Formula & Symmetry & System & Functional & Calculated band-gap energy [eV] & lab value \\
\hline
Ga$_{2}$PAs & Cm & - & DFT-r2SCAN & 1.3 & GaP0.5As0.5 (alloy, F-43m): band gap 2.05 eV \\
TiPtS$_{4}$ & P2/m & - & rev-vdW-DF2 & 0.4 & - \\
4H-CdI$_{2}$ & P6$_{3}$mc & - & DFT-PBEsol & 2.0 & band gap 3.2 eV (an indirect gap, at an unstated temperature, by optical absorption, on a single crystal) \\
Nb3Sb & Pm-3n & -1.6% uniaxial strain along [001] & DFT-PBE & 0.0 & unstrained Nb3Sb (Pm-3n): band gap 0 eV (a metal, no gap) \\
NaNiO2 & Cmcm & spins alternating (001) planes & DFT-PBEsol & 0.0 & - \\
Sc3Ga2N5 & I4/mmm & on the lattice of Sc3In2N5 & HSE03 & 0.9 & - \\
Ge$_{2}$SnSiO$_{8}$ & P1 & (001) biaxial strain, ε = -2.25% & DFT-r2SCAN & 3.9 & - \\
In3AlP2As2 & Pmm2 & - & GW (G₀W₀@PBE) & 0.9 & - \\
MoSn2 & P6222 & - & DFT-r2SCAN & 0.3 & - \\
BaSrZr2O6 & Amm2 & +1% uniaxial strain along [001], other dimensions held & DFT-PBEsol & 3.2 & - \\
GaS & R$\bar{3}$m & (0001) biaxial strain, ε = +2.4% & r2SCANh & 1.8 & GaS (3-layer polytype, R-3m): band gap 2.55 eV (film, room-temperature photoluminescence) \\
BiSbTe$_{3}$ & R3m & - & r2SCAN+rVV10 & 0.2 & - \\
cinnabar (HgS) & P3$_{2}$21 & - & DFT-HSE06 & 2.2 & band gap 2.1 eV (cinnabar (alpha), direct) \\
Ti$_{2}$VSnSe$_{8}$ & P$\bar{3}$m1 & -3.6% (0001) biaxial strain, out-of-plane dimension fixed & DFT-PBE & 0.0 & - \\
Sn$_{2}$GeSiO$_{8}$ & Cmmm & (001) biaxial strain, ε = +1.5% & DFT-HSE06 & 2.7 & - \\
YH & - & freestanding sheet & WC & 0.0 & - \\